NiPt (P4/mmm), with the lattice vectors of RuPt
functional: r2SCAN+SOC
total magnetic moment per atom: 0.64 μB/atom
lab value: unstrained Ni0.5Pt0.5 (alloy, Fm-3m): saturation moment per atom 0.22 μB (average moment per atom)

La3FeRu2Co6 (C2/m)
functional: HSE12
total magnetic moment per atom: 1.13 μB/atom

TiFe₂Sn (Fm3̄m), with the lattice vectors of TiRu₂Sn
functional: DFT-PBEsol
remark: doubtful
total magnetic moment per atom: 0.54 μB/atom

rock salt nickelous oxide
functional: PBEsol+SOC
remark: not the ground state
total magnetic moment per atom: 0.73 μB/atom

MgLu₂RhO₆ (R3̄)
functional: r2SCAN+rVV10
total magnetic moment per atom: 0.10 μB/atom

paramontroseite vanadium(IV) oxide (Pnma), -2% isotropic strain within the (001) plane
functional: PBEsol+U
total magnetic moment per atom: 0.33 μB/atom

MnNiAl₂ (Cmmm)
functional: DFT (r2SCAN)
total magnetic moment per atom: 0.71 μB/atom
lab value: Ni0.5Mn0.5Al (alloy, Pm-3m): saturation moment per atom 0.385 μB (4 K, vibrating sample magnetometry)

PdNiF₆ (R3̄)
functional: LDA+U+SOC
total magnetic moment per atom: 0.25 μB/atom
lab value: saturation moment per atom 0.177 μB (LiSbF6 type, 4.2 K, magnetization vs 1/H)

CrAlSe₃ (Cmc2₁)
functional: PBEsol+SOC
total magnetic moment per atom: 0.60 μB/atom

magnetite (triiron tetraoxide) (Fd3̄m), at p = 10 GPa
functional: hybrid DFT (HSE06)
remark: doubtful: the run may have ended in a false, metastable or unconverged electronic or spin state
total magnetic moment per atom: 2.00 μB/atom
lab value: Fe3O4 (spinel, Fd-3m) at ambient pressure: saturation moment per atom 0.6 μB (from saturation magnetisation)

Mn₃Ga₂Al (Cmmm), applied [010]–[001] shear of +3%
functional: DFT (r2SCAN)
total magnetic moment per atom: 1.40 μB/atom

Zr₂CrMn₂Fe (C2/m)
functional: DFT-PBEsol
remark: doubtful
total magnetic moment per atom: 0.44 μB/atom

Ni₂Ge₃O₈ (C2/m)
functional: SOGGA
total magnetic moment per atom: 0.31 μB/atom

Cs2MoOF5 (I4mm), -1.2% biaxial strain in the (001) plane
functional: DFT-PBEsol
total magnetic moment per atom: 0.11 μB/atom

V3GaO8 (Cm)
functional: r2SCANh
total magnetic moment per atom: 0.17 μB/atom

HfV₃C₂N₂ (P3m1), with the lattice vectors of HfTa₃C₂N₂
functional: r2SCAN-L
total magnetic moment per atom: 0.37 μB/atom

hexagonal Fe₃Sn, applied [112̄0]–[0001] shear of +5.4%
functional: DFT (LDA)
total magnetic moment per atom: 1.65 μB/atom
lab value: unstrained Fe3Sn (P63/mmc): saturation moment per atom 1.7 μB (single crystal, 2 K, SQUID magnetometry)

SrCoF₆ (R3̄m), uniaxially strained by +2.25% along [11̄00]
functional: MVS
total magnetic moment per atom: 0.62 μB/atom

Ni₂CuGa (I4̄m2), with the lattice vectors of Ni₂CuAl
functional: DFT-PBEsol
total magnetic moment per atom: 0.00 μB/atom

CoFeSb (P4/nmm)
functional: r2SCAN+rVV10
total magnetic moment per atom: 1.52 μB/atom

MnGaGe (P4/nmm)
functional: MS-PBEl
total magnetic moment per atom: 0.78 μB/atom
lab value: net moment 0.553 μB/atom (at 4.2 K, from the saturation magnetisation)

Mn₄Rh₄Bi₃Sb (P4̄3m)
functional: AM05
total magnetic moment per atom: 1.19 μB/atom

BaSrIrNiO₆ (F4̄3m)
functional: PBEsol+SOC
total magnetic moment per atom: 0.44 μB/atom

K₂CoF₂Br₂ (C2/m)
functional: DFT (r2SCAN)
total magnetic moment per atom: 0.43 μB/atom